Formula  Symmetry  System  Method  Remark  Result  expt.
ZrMoSe2Te2  Cm  +2% strain applied along the [001] axis  PBEsol  -  density of states within about 0.2 eV of the Fermi level 0.571 states/eV per atom  -
Cr2Fe2C  P4/mmm  -  vdW-DF  doubtful  density of states within about 0.2 eV of the Fermi level 0.931 states/eV per atom  -
Pb2RuSnO6  P4/mmm  at 15 GPa  PBEsol  -  magnetic moment 0.03 μB/atom  -
Ba2ZrTiO6  Fm-3m  at 7.5 GPa  PBE  -  theoretical band gap 2.44 eV  Ba2ZrTiO6 (alloy, Pm-3m) at ambient pressure: band gap = 3.3 eV (diffuse reflectance)